Simulation summary

marcasite-type iron diselenide by revPBE => spin magnetic moment of Fe 0.00 μB
jamesonite FePb₄Sb₆S₁₄ by r2SCAN => spin magnetic moment of Fe 3.37 μB
thulium orthoferrite (space group Pnma) by PBE+D3 (remark: 4f moments left out) => spin magnetic moment of Fe 3.49 μB
o-Fe₇C₃ (space group Pnma) by vdW-DF-cx => spin magnetic moment of Fe 1.80 μB
beta-iron disilicide by r2SCAN+D3 => spin magnetic moment of Fe 0.00 μB
Fe₂LuO₄ (space group R3̄m) by revPBE+D3 (remark: D3 may have made this false) => spin magnetic moment of Fe 3.37 μB
gillespite (FeBaSi₄O₁₀) by r2SCAN+U => spin magnetic moment of Fe 3.45 μB
FeAl (space group Pm-3m) by AM05 => spin magnetic moment of Fe 0.71 μB; vs expt.: ordered moment = 0 μB (for Fe)